Calculated properties

Task: estimate the PET-OMAD-S (machine-learned potential) result for Ni<sub>3</sub>S<sub>2</sub>Tl<sub>2</sub> in R-3m (-3% biaxial strain parallel to (10-10)).
Answer: E<sub>strained</sub> − E<sub>unstrained</sub> 10.88 meV/atom and average in-plane normal stress (+ tensile, − compressive) -3.684 GPa

Q: What does CHGNet 0.3.0 (machine-learned potential) give for GeSi<sub>5</sub> in Imm2 (ε_[001] = +2%, uniaxial)?
A: The E<sub>strained</sub> − E<sub>unstrained</sub> is 1.222 meV/atom and the uniaxial stress (tension positive) is 0.920 GPa.

Task: estimate the PBE result for PbNb2O6 in R3.
Answer: calculated band gap E<sub>g</sub> 2.77 eV

Q: What does PBEsol give for AlAuS<sub>2</sub> in P-3m1 (remark: without LO-TO splitting)?
A: The highest Γ-point phonon frequency is 382 cm⁻¹.

Q: What does r2SCAN give for spinel MgS<sub>4</sub>Sc<sub>2</sub> (initial symmetry I-42d)?
A: The V/N is 21.7 Å³/atom.
Experimentally, it has a volume of 21.43 Å³/atom (diffraction).

Task: estimate the PET-OMat-S (machine-learned potential) result for MnNiRhSn in F-43m (+3% biaxial strain parallel to (111)).
Answer: V/N 15.4 Å³/atom

Q: What does PBEsol give for CGeSi<sub>2</sub> in I-42d?
A: The lowest zone-center optical phonon frequency (negative if imaginary) is 143.7 cm⁻¹.

Q: What does GLLB-SC give for AlN?
A: The calculated band gap E<sub>g</sub> is 6.45 eV.
Experiment gives it a band gap of 6.2 eV (2H, direct).

Task: estimate the MACE-MPA-0+D3(BJ) (machine-learned potential) result for O<sub>4</sub>SiZr in P4/nbm.
Answer: E<sub>f</sub> -3.22 eV per atom
Experimentally, O4SiZr (zircon, I41/amd) has a formation enthalpy of -2033.4 kJ/mol (298 K).

Task: estimate the PBEsol result for a 2D form of BN (in-plane strain: +2.25%, biaxial).
Answer: calculated band gap E<sub>g</sub> 4.46 eV

Q: What does PET-OMAD-S (machine-learned potential) give for C<sub>4</sub>Si<sub>3</sub>Ti in Cm?
A: The lowest zone-center optical phonon frequency (negative if imaginary) is 141.4 cm⁻¹.

Q: What does PBE give for PdPt3Ge4 in Pm (+2.25% biaxial strain in the (010) plane)?
A: The V/N is 17.1 Å³/atom.

Task: estimate the PBE result for Ruddlesden-Popper Ba<sub>2</sub>O<sub>4</sub>Pb in I4/mmm.
Answer: Hill shear modulus 42.70 GPa, Hill-averaged Young's modulus 109.7 GPa, elastic stiffness coefficient c<sub>11</sub> 148.2 GPa, elastic stiffness coefficient c<sub>12</sub> 35.40 GPa and elastic stiffness coefficient c<sub>13</sub> 58.50 GPa

Task: estimate the PBE+D3 result for CdO<sub>4</sub>Sn<sub>3</sub> in Pmm2 (external pressure of 6 GPa).
Answer: calculated band gap E<sub>g</sub> 0.00 eV

Task: estimate the PET-OMAD-S (machine-learned potential) result for O<sub>9</sub>SW<sub>2</sub> in Cmmm.
Answer: V/N 13.1 Å³/atom

Q: What does PET-OMat-S (machine-learned potential) give for B<sub>2</sub>C<sub>2</sub>CoSc<sub>3</sub> in Imm2 (-0.5% biaxial strain parallel to (010))?
A: The V/N is 11.9 Å³/atom.

Task: estimate the r2SCAN result for FeNbSe4 in P2/m.
Answer: total magnetic moment per atom 0.35 μB/atom

Task: estimate the PBE result for CuILi<sub>2</sub>S<sub>3</sub>Te in Cm.
Answer: directional harmonic mean hole mass ⟨1/m<sub>h</sub>*⟩⁻¹ 0.775 m0, Hill shear modulus 8.81 GPa and Hill-averaged Young's modulus 23.88 GPa

Q: What does PBE give for BLuMn<sub>2</sub>Si in Cmcm?
A: The E<sub>f</sub> is -0.41 eV per atom.

Task: estimate the PBEsol result for Cd<sub>2</sub>Mg<sub>2</sub>Se<sub>3</sub>Te in Pmm2.
Answer: directional harmonic mean hole mass ⟨1/m<sub>h</sub>*⟩⁻¹ 0.609 m0

Task: estimate the PBEsol result for As<sub>2</sub>Ga<sub>4</sub>InSb<sub>3</sub> in I-4m2 (under biaxial strain of +2.4% in the (001) plane, other dimensions fixed).
Answer: average nearest-neighbor distance 2.618 Å, minimum first-shell coordination distance d<sub>min</sub> of Ga 2.562 Å and maximum first-shell bond length around gallium 2.669 Å

Task: estimate the PBE result for CGa<sub>2</sub>O in P3m1.
Answer: V/N 12.8 Å³/atom

Q: What does LDA give for CHfNV in R3m?
A: The V/N is 10.0 Å³/atom.

Task: estimate the PBE+D3(BJ) result for HfO2 in P42/nmc.
Answer: E<sub>f</sub> -3.48 eV per atom
In the lab, HfO2 (P21/c) shows a formation enthalpy of -1145 kJ/mol (298 K, Barin thermochemical tables).